Simulation summary

Experiment gives TiRu (Pm-3m) a = 3.06 Å (CsCl type). When B2 TiRu is calculated with DFT-PBE, the crystal density is 8.459 g/cm^3, the average nearest-neighbor distance ⟨dNN⟩ is 2.668 angstrom, the cell length a is 3.081 angstrom and the mean distance d_avg of the 8 nearest atoms from the Ti site is 2.668 angstrom. When rhombohedral NaLiNb2O6 (space group R3) (+0.5% (0001) biaxial strain) is calculated with DFT-PBE, the elastic strain energy is 0.219 meV atom⁻¹ and the avg. in-plane stress (+ = tension) is 0.918 GPa. When AlGaAs2 (space group Cm) is calculated with GFN1-xTB (tight binding), the mean atomic volume is 22.8 Å3/atom. In the lab, Sb2Te3 (rhombohedral, R-3m) shows a density of 6.5 g/cm³. When monoclinic Sb2Te3 (space group C2/c) is calculated with r2SCAN+D3(BJ), the crystal density is 6.649 g/cm^3, the average nearest-neighbor distance ⟨dNN⟩ is 2.930 angstrom, the cell length a is 10.06 angstrom, the lattice parameter b is 8.465 angstrom, the lattice parameter c is 7.585 angstrom and the interaxial angle β in the conventional cell is 104.3 °. When monoclinic Al2SbBr (space group Cm) (at the lattice parameters of Ga2SbBr) is calculated with HSE06@PBE, the calculated Eg (direct) is 0.700 eV. When BaTiO3 (space group Pm-3m) (on the lattice of SrTiO3) is calculated with WC (remark: doubtful), the harmonic mean of the directional hole effective masses is 1.132 m_0. We ran PET-OMAD-S (machine-learned potential) on monoclinic GeSi5 (space group Cm) (-1.2% (001) biaxial strain) and found that its elastic strain energy is 3.426 meV atom⁻¹ and its avg. in-plane stress (+ = tension) is -2.157 GPa. When hexagonal Co6PtNi (space group P-6m2) (-1.6% strain applied along the [0001] axis) is calculated with EAM (force field), the mean atomic volume is 11.3 Å3/atom. We ran DFT-PBE on fcc Cu (9 GPa) and found that its density of states within about 0.2 eV of the Fermi energy is 0.294 states/eV per atom, its avg. Fermi velocity vF is 11.05 10⁵ m/s and its enthalpy difference with respect to the hcp phase is -9.790 meV atom⁻¹. When Ge8SSe4Te3 (space group Pm) is calculated with r2SCAN+rVV10, the mean atomic volume is 25.2 Å3/atom. When hexagonal Ta3Al3C5 (space group P6_3/mmc) (20 GPa) is calculated with DFT-PBEsol, the cell length a is 3.173 angstrom, the lattice parameter c is 25.88 angstrom, the crystal density is 10.06 g/cm^3, the average nearest-neighbor distance ⟨dNN⟩ is 2.037 angstrom, the shortest bond length from C to its first coordination sphere is 1.832 angstrom and the maximum distance from C to its first-shell neighbors is 2.204 angstrom. When Ga2AlNP2 (space group P3m1) (on the lattice of In2AlNP2) is calculated with DFT-PBEsol, the average nearest-neighbor distance ⟨dNN⟩ is 2.255 angstrom and the mean radius of the first coordination shell around the gallium site is 2.286 angstrom. When Ti3HfCN3 (space group Amm2) (+0.75% biaxial strain in the (100) plane) is calculated with PET-OMat-S (machine-learned potential), the elastic strain energy is 1.788 meV atom⁻¹ and the avg. in-plane stress (+ = tension) is 3.685 GPa. When orthorhombic Ni2Si is calculated with BLYP, the density of states within about 0.4 eV of the Fermi energy is 0.407 states/eV per atom. When a sheet of GeBiSbS4 is calculated with PW91 (remark: doubtful: the gap is so narrow that the bands may be crossed or inverted), the calculated Eg (direct) is 0.485 eV. When a sheet of VSeTe is calculated with DFT-PBEsol, the average nearest-neighbor distance ⟨dNN⟩ is 2.522 angstrom, the distance between the outermost atomic planes is 3.400 angstrom, the cell length a is 3.223 angstrom, the lattice parameter b is 6.230 angstrom and the mean distance d_avg of the 8 nearest atoms from the V site is 2.672 angstrom. When 1T-HfSe2 (space group P-3m1) (-1.6% biaxial strain in the (0001) plane) is calculated with optB88-vdW, the elastic strain energy is 6.192 meV atom⁻¹ and the avg. in-plane stress (+ = tension) is -2.515 GPa. When a 2D form of SnGeSSe (uniaxially strained by +2% along a shortest lattice vector, transverse dimensions unchanged) is calculated with DFT-PBEsol, the ionisation energy is 4.83 eV. We ran DFT-r2SCAN on a 2D form of In2SeS (isotropic in-plane strain of +1.2%) and found that its elastic strain energy is 2.274 meV atom⁻¹ and its average in-plane stress σ2D (+ tensile, − compressive) is 0.913 N/m. When YCuOS (space group Pmm2) (at 15 GPa) is calculated with MACE-MPA-0 (machine-learned potential), the mean atomic volume is 15.1 Å3/atom. We ran DFT (LDA) on monoclinic Pb4ICl7 (space group Pm) (remark: without LO-TO splitting) and found that its highest phonon wavenumber at q = 0 (without LO–TO splitting) is 216 cm⁻¹. When BN (hexagonal (layered), P63/mmc) is measured, the smallest direct gap is 6.42 eV (film, 300 K, photocurrent excitation spectroscopy). When hexagonal BN (space group P-6m2) (+2% (0001) biaxial strain, out-of-plane dimension fixed) is calculated with GW (G0W0@PBEsol), the calculated Eg (direct) is 5.882 eV. We ran DFT-PBE on perovskite YCrO3 (+3.6% shear deformation between [100] and [001]) (remark: not the ground state) and found that its net magnetic moment μ is 0.60 μB per atom. We ran DFT-PBE on B2 NiGa (space group Pm-3m) and found that its density of states within about 0.2 eV of the Fermi energy is 0.446 states/eV per atom, its avg. Fermi velocity vF is 7.110 10⁵ m/s, its direction-averaged Drude plasma frequency is 7.264 eV and its ρ × λ (directional average) is 7.071 10⁻¹⁶ Ω m².